Compound, Space group, System, Functional, Remark, Result, observed
RhPrSi, P4/nmm, -, PBEsol, -, net magnetization 0.76 Bohr magnetons per atom, -
Ru₂MoNb₃, Cmmm, -, PET-MAD-S 1.6 (machine-learned potential), -, formation energy per atom -0.29 eV/atom, -
MgGeS₂, R3̄m, -, r²SCAN-L, -, calculated electronic band gap 1.20 eV, -
SnAl₂MgO₆, R3, "+1.5% biaxial strain in the (0001) plane, other dimensions held", r2SCAN, -, mean NN distance 1.921 Å; shortest Mg–X distance (X in the first shell) 2.065 Å; d_max from Mg to its first coordination shell 2.165 Å, -
orthorhombic indium orthovanadate, -, -0.75% biaxial strain in the (100) plane, r2SCAN, -, static dielectric constant ε0 8.9, -
Pt₄IrCo₅Gd₂, Immm, -, HSE06, doubtful: the cell isn't fully relaxed, DOS near EF (about ±0.4 eV) 0.369 states/eV per atom; spin polarisation in the vicinity of the Fermi level -19.97 %; maximum spin magnetic moment on a single atom 6.963 μB; energy relative to the composition-weighted average of GdIr₃Pt₂ and GdCo₃Pt₂ in their P6/mmm forms -21.74 meV per atom, -
B11 AuTi, -, -, PET-OMAD-S (machine-learned potential), -, average volume per atom 16.4 Å3/atom, AuTi (Pm-3m): volume = 17.23 Å³/atom (diffraction)
LiNaK₂Te₂, P4̄m2, -, PBEsol, -, lowest zone-center optical phonon frequency (negative if imaginary) 56.00 cm^-1; ⟨ε∞⟩ 4.468; direction-averaged n(0) 2.114; double refraction (ne − no) -0.045, -